DFT results

r²SCAN gives ordered In0.8Ga0.2P0.8Sb0.2 (space group #44) (remark: without LO-TO splitting) a maximum zone-center phonon frequency (no LO-TO splitting) of 333 cm⁻¹. PET-OMat-S (machine-learned potential) predicts that TiRu3Al2 (space group P-3m1) (remark: without LO-TO splitting) has a maximum zone-center phonon frequency (no LO-TO splitting) of 317 cm⁻¹. MEAM (force field) predicts that Pt4Cu (space group R-3m) (remark: without LO-TO splitting) has a maximum zone-center phonon frequency (no LO-TO splitting) of 176 cm⁻¹. GGA-PBEsol gives Hf2Mn3Ga (space group #194) (remark: without LO-TO splitting) a maximum zone-center phonon frequency (no LO-TO splitting) of 327 cm⁻¹. MACE-MPA-0 (machine-learned potential) gives SrMnIrP2 (space group I-4m2) (remark: without LO-TO splitting) a maximum zone-center phonon frequency (no LO-TO splitting) of 324 cm⁻¹. GGA-PBEsol gives V2IrTe6 (space group #12) (remark: without LO-TO splitting) a maximum zone-center phonon frequency (no LO-TO splitting) of 264 cm⁻¹. r²SCAN predicts that Pt6NiZn2 (space group Fmmm) (remark: without LO-TO splitting) has a maximum zone-center phonon frequency (no LO-TO splitting) of 234 cm⁻¹. EAM (force field) gives CoNiCuAl (space group #216) (remark: without LO-TO splitting) a maximum zone-center phonon frequency (no LO-TO splitting) of 306 cm⁻¹. GGA-PBEsol gives SrNiSi2 (space group #166) (remark: without LO-TO splitting) a maximum zone-center phonon frequency (no LO-TO splitting) of 327 cm⁻¹. MACE-MPA-0 (machine-learned potential) gives FeRh2Ge (space group #139) (remark: without LO-TO splitting) a maximum zone-center phonon frequency (no LO-TO splitting) of 198 cm⁻¹. GGA-PBEsol predicts that Sc6RuGe2 (space group #189) (remark: without LO-TO splitting) has a maximum zone-center phonon frequency (no LO-TO splitting) of 293 cm⁻¹. GGA-PBEsol gives Co2Pt2NiAl (space group #99) (remark: without LO-TO splitting) a maximum zone-center phonon frequency (no LO-TO splitting) of 331 cm⁻¹. SevenNet-0+D3(BJ) (machine-learned potential) predicts that K4H3F (space group #139) (remark: without LO-TO splitting) has a maximum zone-center phonon frequency (no LO-TO splitting) of 615 cm⁻¹. SevenNet-0+D3(BJ) (machine-learned potential) predicts that ordered In0.5Ga0.5S0.75Se0.25 (space group #8) (remark: without LO-TO splitting) has a maximum zone-center phonon frequency (no LO-TO splitting) of 314 cm⁻¹. EAM (force field) gives FePd3Cu (space group Cmcm) (remark: without LO-TO splitting) a maximum zone-center phonon frequency (no LO-TO splitting) of 232 cm⁻¹. GGA-PBEsol gives ScZr2Zn6 (space group #191) (remark: without LO-TO splitting) a maximum zone-center phonon frequency (no LO-TO splitting) of 243 cm⁻¹. GGA-PBEsol predicts that TaIrAl (space group P-62m) (remark: without LO-TO splitting) has a maximum zone-center phonon frequency (no LO-TO splitting) of 348 cm⁻¹. MACE-MPA-0+D3(BJ) (machine-learned potential) predicts that Mo3S2Se4 (space group #8) (remark: without LO-TO splitting) has a maximum zone-center phonon frequency (no LO-TO splitting) of 415 cm⁻¹. GGA-PBEsol predicts that chromium disilicide (CrSi2) (space group #70) (remark: without LO-TO splitting) has a maximum zone-center phonon frequency (no LO-TO splitting) of 506 cm⁻¹. In the lab, CrSi2 (P6222) shows a highest zone-centre phonon of 456 cm⁻¹ (the highest Raman-active mode, at 295 K, by Raman spectroscopy, on a single crystal). GGA-PBEsol predicts that ZrNiCuAl (space group F-43m) (remark: without LO-TO splitting) has a maximum zone-center phonon frequency (no LO-TO splitting) of 278 cm⁻¹. GGA-PBEsol predicts that Ti2NbRh3 (space group #123) (remark: without LO-TO splitting) has a maximum zone-center phonon frequency (no LO-TO splitting) of 288 cm⁻¹. GGA-PBEsol predicts that Ta4PtNi (space group #124) (remark: without LO-TO splitting) has a maximum zone-center phonon frequency (no LO-TO splitting) of 304 cm⁻¹. PET-OMat-S (machine-learned potential) gives CaPdAuGa2 (space group #129) (remark: without LO-TO splitting) a maximum zone-center phonon frequency (no LO-TO splitting) of 212 cm⁻¹. SevenNet-0 (machine-learned potential) predicts that CaMg3Cu3 (space group #176) (remark: without LO-TO splitting) has a maximum zone-center phonon frequency (no LO-TO splitting) of 242 cm⁻¹.